formula; space group; case; functional; result; measured
intermetallic Mn₂FeNi₉; Cmmm; (001) biaxial strain, ε∥ = +2%, ε⊥ = 0; MEAM (force field); "energy relative to the unstrained structure 10.35 meV atom⁻¹; mean in-plane normal stress in the tension-positive convention 6.998 GPa"; -
Cu2O; Pn-3m; -1% uniaxial strain along [110]; rigid-ion Morse (force field); mean atomic volume 13 Å3/atom; unstrained Cu2O (Pn-3m): volume = 12.97 Å³/atom (diffraction)
zirconium titanium platinum silicide (Zr₂TiPtSi₄); Pm; -2% (001) biaxial strain; DFT-PBEsol; mean atomic volume 16 Å3/atom; -
Ga₄TeSe₂S; P3m1; -; PET-OMat-S+D3(BJ) (machine-learned potential); lowest optical-branch frequency at the BZ center (negative for an imaginary mode) 13.57 cm⁻¹; -